{"compound": "TaW5", "space_group": "Cmmm", "method": "AM05", "calculated band gap [eV]": 0.00}
{"compound": "TaMoPt2", "space_group": "Cmmm", "method": "MS-B86bl", "volume [Å³ per atom]": 15.4}
{"compound": "LaSc2F3At6", "space_group": "Cm", "method": "PET-MAD-S 1.6+D3(BJ) (machine-learned potential)", "shear modulus (Hill average) [GPa]": 12.82, "Young's modulus (Hill average) [GPa]": 33.67, "Poisson's ratio (Hill average)": 0.314}
{"compound": "TiO2 (anatase)", "method": "PET-OMat-S+D3(BJ) (machine-learned potential)", "volume [Å³ per atom]": 11.5, "measured": "volume = 12.01 Å³/atom (diffraction)"}
{"compound": "NaLaRuH6", "space_group": "F-43m", "system": "+6.75% shear strain between [001] and [110]", "method": "PET-OMAD-S (machine-learned potential)", "energy relative to the unstrained cell [meV/atom]": 3.457, "shear stress [GPa]": 1.620}
{"compound": "ScZrSnN", "space_group": "P-6m2", "method": "SevenNet-0 (machine-learned potential)", "shear modulus (Hill average) [GPa]": 40.69, "Young's modulus (Hill average) [GPa]": 110.9, "elastic constant C11 [GPa]": 195.7, "elastic constant C12 [GPa]": 109.6, "elastic constant C13 [GPa]": 111.8, "elastic constant C33 [GPa]": 161.6}
{"compound": "MgCdZnO3", "space_group": "P3m1", "method": "PET-MAD-S 1.6 (machine-learned potential)", "shear modulus (Hill average) [GPa]": 28.89, "Young's modulus (Hill average) [GPa]": 80.26, "elastic constant C11 [GPa]": 170.1, "elastic constant C12 [GPa]": 88.45, "elastic constant C13 [GPa]": 88.62, "elastic constant C33 [GPa]": 221.9}
{"compound": "MgB2Se4", "space_group": "I4/m", "method": "DFT-PBEsol", "static dielectric constant": 12.3}
{"compound": "LiS8", "space_group": "P-1", "system": "at 1.5 GPa", "method": "SCAN+rVV10", "density of states within about 0.2 eV of the Fermi level [states/eV per atom]": 0.249}
{"compound": "Rb2CaMgAs2", "space_group": "P-4m2", "system": "on the lattice of Rb2CaMgSb2", "method": "SOGGA", "remark": "doubtful", "mean electronic relative permittivity": 7.188, "long-wavelength refractive index (mean over directions)": 2.681}
{"compound": "Ru2CuAl9", "space_group": "P-3m1", "method": "DFT-HSE06", "remark": "without LO-TO splitting", "highest zone-center phonon frequency [cm⁻¹]": 424}
{"compound": "GeSi6C", "space_group": "P3m1", "system": "on the lattice of SnSi6C", "method": "DFT-r2SCAN", "remark": "without LO-TO splitting", "highest zone-center phonon frequency [cm⁻¹]": 607}